{"compound": "hexagonal Au₅Si", "space_group": "P6̄2m", "method": "WC", "average volume per atom [A^3/atom]": 17.0}
{"compound": "monoclinic CuBSe₂", "space_group": "C2/m", "method": "DFT (PBEsol)", "Debye temperature from elastic wave velocities [K]": 241.4}
{"compound": "tetragonal ZrY₂P₃", "space_group": "I4/mmm", "system": "ε_biax = +1% in the (001) plane", "method": "r2SCAN meta-GGA", "strain along the (001) plane normal [%]": -0.252}
{"compound": "rhombohedral Al₃PdTi₂", "space_group": "R3̄m", "method": "PET-OMat-S (machine-learned potential)", "remark": "without LO-TO splitting", "top zone-centre optical mode [1/cm]": 506}
{"compound": "rhombohedral GeHgSe₂", "space_group": "R3m", "method": "r2SCAN+rVV10", "remark": "without LO-TO splitting", "top zone-centre optical mode [1/cm]": 240}
{"compound": "cubic FeEu₂H₆", "space_group": "Fm3̄m", "system": "ε_biax = -0.5% in the (001) plane", "method": "DFT (PBEsol)", "lowest Γ-point phonon frequency excluding acoustic modes (imaginary reported as negative) [1/cm]": 109.2}
{"compound": "thortveitite-type Sc2Ge2O7", "space_group": "C2/m", "system": "+0.75% biaxial strain in the (100) plane", "method": "HSE06 hybrid DFT", "remark": "without LO-TO splitting", "top zone-centre optical mode [1/cm]": 1036}
{"compound": "CoSn4", "space_group": "Ccce", "system": "on the lattice of AuSn4", "method": "DFT (PBEsol)", "average nearest-neighbour interatomic distance [Å]": 2.752, "mean bond length between the Co site and its 8 nearest neighbours [Å]": 2.763}
{"compound": "Zn3S2Se", "space_group": "P3m1", "system": "+3% biaxial strain in the (0001) plane", "method": "PBE0@PBE", "theoretical energy band gap [eV]": 3.33}
{"compound": "low-pressure magnesium boron nitride", "system": "uniaxial strain ∥ [11̄00]: +3%", "method": "DFT (PBEsol)", "average volume per atom [A^3/atom]": 12.5, "observed": "unstrained Mg3BN3 (P63/mmc): volume = 12.46 Å³/atom (diffraction)"}
{"compound": "tetragonal Zn₂OSe", "space_group": "I4̄2d", "method": "DFT (PBEsol)", "remark": "without LO-TO splitting", "top zone-centre optical mode [1/cm]": 449}
{"compound": "NbRh2Hg", "space_group": "I4/mmm", "system": "-2% biaxial strain in the (001) plane", "method": "r2SCAN meta-GGA", "strain along the (001) plane normal [%]": 2.499}
{"compound": "Ti2VB2", "space_group": "P4/mbm", "method": "DFT (PBEsol)", "enthalpy of formation [eV per atom]": -0.68}
{"compound": "Ga2PbBr6", "space_group": "R3", "system": "-1.5% biaxial strain in the (0001) plane", "method": "SevenNet-0+D3(BJ) (machine-learned potential)", "average volume per atom [A^3/atom]": 31.9}
{"compound": "orthorhombic GaAl₂Ag₃Sc₃Li₃", "space_group": "Imm2", "method": "Hartree-Fock+SOC", "energy relative to the composition-weighted average of LiScAgAl and LiScAgGa in their F4̄3m forms [meV/atom]": 0.492}
{"compound": "monoclinic Pd₂Se₂IBr₃", "space_group": "Pm", "system": "keeping the Pd₂Te₂IBr₃ lattice", "method": "LDA+SOC", "remark": "doubtful: the gap is so narrow that the bands may be crossed or inverted", "theoretical E_g^dir [eV]": 0.574}
{"compound": "monoclinic Sc₄AsSbPBi", "space_group": "P2/m", "method": "r2SCAN meta-GGA", "average volume per atom [A^3/atom]": 23.0}
{"compound": "orthorhombic Ti₂SnCaO₆", "space_group": "Amm2", "method": "DFT (PBEsol)", "remark": "without LO-TO splitting", "top zone-centre optical mode [1/cm]": 820}
{"compound": "Pd3Ga2", "space_group": "I4/mmm", "method": "DFT-LDA", "density of states within about 0.2 eV of the Fermi energy [states/eV per atom]": 0.342}
{"compound": "CaLuS2", "space_group": "P4/mmm", "method": "r2SCAN meta-GGA", "elastic tensor component C13 [GPa]": 22.58, "elastic tensor component C33 [GPa]": 217.4, "elastic tensor component C44 [GPa]": 42.95, "ν_VRH": 0.228, "longitudinal wave speed c_L in a polycrystal [km s⁻¹]": 5.389, "S-wave velocity of the polycrystalline material [km s⁻¹]": 3.199}
{"compound": "InB2P2Sb", "space_group": "P3m1", "method": "DFT (PBEsol)", "Debye temperature from elastic wave velocities [K]": 392.0}
{"compound": "monoclinic GaAlTe₃", "space_group": "Cc", "system": "ε_biax = -2% in the (100) plane", "method": "PET-OMat-S (machine-learned potential)", "average volume per atom [A^3/atom]": 32.2}
{"compound": "monoclinic Cd₂Li₂K₂Se₃S", "space_group": "C2", "method": "r2SCAN meta-GGA", "average volume per atom [A^3/atom]": 25.3}
{"compound": "monoclinic ScYNaKTe₄", "space_group": "P2/m", "method": "TASK", "remark": "doubtful", "m_e* [m₀]": 0.81}